Calculated properties

face-centered cubic silver, (111) biaxial strain, ε_∥ = +1.5%, ε_⊥ = 0; HSE06; calculated band gap: 0.00 eV [measured: unstrained Ag (Fm-3m): band gap = 0 eV (a metal, no gap)]
Sb₄S₃ (R3̄m); rev-vdW-DF2; volume: 26.1 Å³/atom
In₃Al₃P₅Sb (P3m1); PBEsol; reflectance at 589 nm: 34.74 %; refractive index at 589 nm: 3.833; extinction coefficient at 589 nm: 0.370; refractive index at 193 nm: 1.077; extinction coefficient at 193 nm: 2.512
TaPd intermetallic (P4/nmm); PBEsol; volume: 16.1 Å³/atom
vanadium tantalum silicide V₂Ta₃Si₄ (P2₁/c); PBEsol; volume: 14.3 Å³/atom
Hf₄B₂GeZn (P6̄m2); HSE06; formation energy: -0.46 eV/atom
Ca3N2 (P63/mmc); PET-OMat-S+D3(BJ) (machine-learned potential); formation energy: -0.88 eV/atom [measured: Ca3N2 (hexagonal): formation enthalpy = -432 kJ/mol, or -0.895 eV/atom]
phosphorus (P2/m); r²SCAN+D3(BJ); volume: 19.9 Å³/atom [measured: P (Cmce): volume = 19.03 Å³/atom (293 K, diffraction)]